Calculated properties

CdPb3S6Sn2 [Cmmm, orthorhombic]
functional: MS2
electronic DOS in a window of about ±0.4 eV centered on the Fermi energy: 0.033 states/eV per atom

kagome LuMn6Sn6 [P6/mmm]
functional: DFT (PBEsol)
electronic DOS in a window of about ±0.4 eV centered on the Fermi energy: 0.537 states/eV per atom
spin polarization near the Fermi level: -18.38 %
maximum local spin moment: 2.255 Bohr magnetons
measured: ordered moment = 2.14 μB (for Mn, 2 K, neutron diffraction)

Hf3Zr2S5Te5 [P3m1], +1.5% biaxial strain in the (0001) plane
functional: PBE+D3(BJ)
remark: doubtful
electronic DOS in a window of about ±0.4 eV centered on the Fermi energy: 0.232 states/eV per atom

Co3NiSi8 [R-3m, rhombohedral]
functional: DFT (PBEsol)
electronic DOS in a window of about ±0.4 eV centered on the Fermi energy: 0.264 states/eV per atom

CuO2 [Fd-3m], +2% biaxial strain in the (001) plane
functional: DFT (PBEsol)
electronic DOS in a window of about ±0.4 eV centered on the Fermi energy: 1.106 states/eV per atom
maximum local spin moment: 0.000 Bohr magnetons

Mo2NbS8Ta [P-6m2, hexagonal]
functional: rVV10
remark: doubtful
electronic DOS in a window of about ±0.4 eV centered on the Fermi energy: 0.347 states/eV per atom

HfN6Ta3Ti2 [Pmm2, orthorhombic]
functional: DFT (r2SCAN)
electronic DOS in a window of about ±0.4 eV centered on the Fermi energy: 0.402 states/eV per atom

potassium cobalt trifluoride [P4/mmm, tetragonal]
functional: DFT-LDA
electronic DOS in a window of about ±0.4 eV centered on the Fermi energy: 0.708 states/eV per atom
maximum local spin moment: 2.497 Bohr magnetons
measured: ordered moment = 3.33 μB (powder, for Co, neutron diffraction)

N2PV6 [P-31m, trigonal], P-31m order with 67% unlike pairs
functional: MS2
electronic DOS in a window of about ±0.4 eV centered on the Fermi energy: 0.616 states/eV per atom

AgAuCu2In8 [P422]
functional: DFT (PBE)
electronic DOS in a window of about ±0.4 eV centered on the Fermi energy: 0.340 states/eV per atom

MoO12Re3 [P4/mmm, tetragonal]
functional: TPSS
electronic DOS in a window of about ±0.4 eV centered on the Fermi energy: 0.191 states/eV per atom

GePd2Si [Cm, monoclinic]
functional: DFT (r2SCAN)
electronic DOS in a window of about ±0.4 eV centered on the Fermi energy: 0.243 states/eV per atom

O8VWZr2 [Cmmm, orthorhombic], -1.5% biaxial strain in the (001) plane, other dimensions held
functional: DFT (r2SCAN)
electronic DOS in a window of about ±0.4 eV centered on the Fermi energy: 0.311 states/eV per atom
spin polarization near the Fermi level: 71.50 %
maximum local spin moment: 1.857 Bohr magnetons
strain energy: 7.775 meV atom⁻¹
average in-plane stress (σ_xx + σ_yy)/2 (tensile > 0): -6.985 GPa

Cu2Ru4Ta3Ti3 [P-3m1, trigonal], +1.2% biaxial strain in the (0001) plane
functional: DFT (PBE)
remark: doubtful: the average over energy may be far from the value at the Fermi level itself, and can even change the other way
electronic DOS in a window of about ±0.4 eV centered on the Fermi energy: 0.642 states/eV per atom

Al8Cu4Y [I4/mmm, tetragonal]
functional: rev-vdW-DF2
electronic DOS in a window of about ±0.4 eV centered on the Fermi energy: 0.273 states/eV per atom

Re3STe7W [Pm, monoclinic]
functional: DFT-LDA
electronic DOS in a window of about ±0.4 eV centered on the Fermi energy: 0.435 states/eV per atom